Simulation summary

1. GeSb2SeTe3 [Imm2]: DFT (PBE) unit-cell edge length a 5.970 angstrom, b 6.117 angstrom, c lattice constant 12.49 angstrom, D_calc 5.663 g/cc, mean NN distance 2.798 angstrom
2. Pt2Ni2SiGe3 [Pm], +3.6% uniaxial strain along [010]: DFT (PBE) unit-cell edge length a 5.452 angstrom, b 3.744 angstrom, c lattice constant 5.953 angstrom, D_calc 10.30 g/cc, mean NN distance 2.425 angstrom, shortest Si–X distance (X in the first shell) 2.343 angstrom
3. hexagonal Co6TaW [P-6m2, no. 187], +0.75% biaxial strain in the (11-20) plane: DFT (PBEsol) unit-cell edge length a 5.093 angstrom, c lattice constant 4.100 angstrom, D_calc 13.04 g/cc, mean NN distance 2.451 angstrom, shortest Co–X distance (X in the first shell) 2.399 angstrom, maximum first-shell bond length around cobalt 2.681 angstrom
4. rutile germanium oxide [P42/mnm, no. 136], +1% biaxial strain in the (001) plane: DFT (PBEsol) unit-cell edge length a 4.479 angstrom, c lattice constant 2.876 angstrom, D_calc 6.022 g/cc, mean NN distance 1.889 angstrom, shortest O–X distance (X in the first shell) 1.889 angstrom, maximum first-shell bond length around oxygen 1.943 angstrom [experiment: unstrained GeO2 (rutile, P42/mnm): a = 4.403, c = 2.865 Å, density 6.26 g/cm³ (X-ray)]
5. cubic perovskite caesium cadmium bromide: r2SCAN meta-GGA unit-cell edge length a 5.549 angstrom, D_calc 4.713 g/cc, mean NN distance 3.005 angstrom [experiment: a = 5.33 Å (diffraction); CsCdBr3 (hexagonal, P63/mmc): density 4.77 g/cm³]
6. orthorhombic Hf2KLaO6 [Amm2, no. 38], at 4 GPa: DFT (PBE) unit-cell edge length a 8.243 angstrom, b 5.764 angstrom, c lattice constant 5.786 angstrom, D_calc 7.622 g/cc, mean NN distance 2.184 angstrom, average distance from the Hf site to its 6 nearest neighbors 2.061 angstrom
7. 4H-carborundum [P63mc, no. 186], -1.6% biaxial strain in the (0001) plane: DFT (PBE) unit-cell edge length a 3.044 angstrom, c lattice constant 10.16 angstrom, D_calc 3.266 g/cc, mean NN distance 1.872 angstrom, shortest Si–X distance (X in the first shell) 1.871 angstrom, maximum first-shell bond length around silicon 1.900 angstrom [experiment: unstrained SiC (4H, P63mc): a = 3.081, c = 10.085 Å; unstrained SiC (mixed 4H and 6H, P63mc): density 3.21 g/cm³ (ceramic, sintered with 1.5 wt% C added, about 0.6 wt% O in powder)]
8. WTaSe3Te [P3m1], -1.2% biaxial strain in the (0001) plane: rev-vdW-DF2 unit-cell edge length a 3.392 angstrom, c lattice constant 13.26 angstrom, D_calc 9.165 g/cc, mean NN distance 2.602 angstrom, shortest Se–X distance (X in the first shell) 2.553 angstrom, maximum first-shell bond length around selenium 2.596 angstrom